PET-MAD-S 1.6 (machine-learned potential) run on SrI2 (Pnma) finished: volume = 43 Å³/atom; vs observed: volume = 42.38 Å³/atom (diffraction)
GGA-PBE run on Ag₂SeBr₆ (Fm3̄m, #225) (remark: doubtful: it includes the strain energy of another functional's geometry) finished: formation energy = -0.1 eV/atom
GGA-PBEsol run on C, sheet, +2.4% uniaxial strain in its plane, at right angles to a shortest lattice vector finished: lowest optical phonon at the zone centre (negative if imaginary) = 875.6 cm⁻¹
HSE06 hybrid DFT run on ZrHf₃O₈ (P2/m, #10), at 3 GPa finished: computed band gap = 5.4 eV
GGA-PBEsol run on rock-salt AgCl (Fm-3m) finished: volume = 20 Å³/atom; vs observed: volume = 21.33 Å³/atom (diffraction)
GGA-PBEsol run on LiRhAl2 (Fm-3m) finished: elastic constant C44 = 101.9 GPa, Poisson's ratio (Hill average) = 0.287, longitudinal speed of sound in a polycrystal = 6.469 km/s, transverse speed of sound in a polycrystal = 3.533 km/s, elastic Debye temperature = 492.5 K
GW (G0W0 from PBEsol) run on perovskite-type RbNbO3 (Amm2) finished: computed smallest direct gap = 4.763 eV
GGA-PBE run on ZnCdS₂ (P4̄m2, #115), -4.5% uniaxial strain along [100] finished: volume = 23 Å³/atom
AM05 run on TiHfSr₂O₆ (P4/mmm, #123) (remark: doubtful) finished: mean electron effective mass = 0.65 m_e
DFT-LDA run on SiC (P6̄m2, #187) (remark: doubtful: it includes the strain energy of another functional's geometry) finished: formation energy = 1.0 eV/atom; vs observed: SiC (β, cubic, F-43m): formation enthalpy = -65.3 kJ/mol (298 K)
HSEsol run on Al₄As₃Sb (Amm2, #38), on the lattice of Ga4As3Sb finished: computed smallest direct gap = 1.399 eV
PBEsol+D3(BJ)-ATM run on TiZrO₄ (I4̄m2, #119) (remark: without LO-TO splitting) finished: highest zone-center phonon frequency = 667 cm-1; vs observed: TiZrO4 (alloy, Pbcn): highest zone-centre phonon = 799 cm⁻¹ (Raman spectroscopy)
PET-OMat-S (machine-learned potential) run on CoPt2NiSi4 (Pm), +3% biaxial strain in the (001) plane finished: volume = 14 Å³/atom
r2SCAN meta-GGA run on polar orthorhombic HfO₂ (Pca2₁, #29) finished: formation energy = -3.8 eV/atom; vs observed: HfO2 (P21/c): formation enthalpy = -1145 kJ/mol (298 K, Barin thermochemical tables)
PET-OMat-S (machine-learned potential) run on Hf₄S₅Te₃ (Cm, #8) (remark: without LO-TO splitting) finished: highest zone-center phonon frequency = 307 cm-1
MACE-MPA-0 (machine-learned potential) run on Ru₂HfSrSi₂ (P4mm, #99) finished: shear modulus (Hill average) = 40.64 GPa, Young's modulus (Hill average) = 105.7 GPa, elastic constant C11 = 169.9 GPa, elastic constant C12 = 71.32 GPa, elastic constant C13 = 61.87 GPa, elastic constant C33 = 99.02 GPa
r2SCAN+rVV10 run on CdSnSe₂ (P4mm, #99) finished: density of states within about 0.2 eV of the Fermi level = 0.147 states/eV per atom
PET-OMat-S (machine-learned potential) run on AlMnLa₂O₆ (P4/mmm, #123) finished: volume = 12 Å³/atom
PW91 run on SnNiCuAg (F4̄3m, #216), +0.5% biaxial strain in the (001) plane finished: density of states within about 0.2 eV of the Fermi level = 0.414 states/eV per atom, mean Fermi velocity = 8.071 10⁵ m/s, energy relative to the unstrained cell = 0.104 meV/atom, mean in-plane stress, positive in tension = 0.235 GPa
GGA-PBEsol run on Bi₂O₂Se (I4/mmm, #139), -1.5% uniaxial strain along [001] finished: lowest optical phonon at the zone centre (negative if imaginary) = 56.64 cm⁻¹
GGA-PBEsol run on TaTiGeSi₃ (C2, #5) finished: density of states within about 0.2 eV of the Fermi level = 0.277 states/eV per atom
GGA-PBEsol run on CsLaMoO5 (P4/nmm), at 3 GPa (remark: doubtful) finished: hole mass (harmonic mean over directions) = 2.721 m_e
PET-OMat-S (machine-learned potential) run on CoFeB₂ (Pmn2₁, #31), +3% biaxial strain in the (001) plane, other dimensions held finished: energy relative to the unstrained cell = 25.01 meV/atom, mean in-plane stress, positive in tension = 15.74 GPa
r2SCAN+rVV10 run on AlB₂N₃ (P6₃/mmc, #194) finished: density of states within about 0.4 eV of the Fermi level = 0.368 states/eV per atom
r2SCAN+rVV10 run on TiTaGe2Si2 (F222), -1.5% uniaxial strain along [100] finished: density of states within about 0.2 eV of the Fermi level = 0.262 states/eV per atom
EAM (force field) run on CuAu₂Pd₂Co (Pm, #6), +1% biaxial strain in the (001) plane finished: volume = 15 Å³/atom
GW (G0W0 from PBE) run on GeSiO4 (Cmmm) finished: computed band gap = 5.2 eV
GGA-PBE run on zinc-blende SiGe finished: volume = 22 Å³/atom
r2SCAN+rVV10 run on Ga₃N₂Sb (P3m1, #156) (remark: doubtful: the k-mesh, or the interpolation on it, may be too coarse) finished: density of states within about 0.2 eV of the Fermi level = 0.172 states/eV per atom
WC run on NiO₂, freestanding sheet finished: ionization energy = 8.1 eV
PBE0@PBE run on NaCsO₈I₂ (R3̄m, #166) finished: computed smallest direct gap = 5.248 eV
HSEsol run on YGdN₂ (P6̄m2, #187), at 5 GPa finished: largest spin moment on one atom = 6.862 μB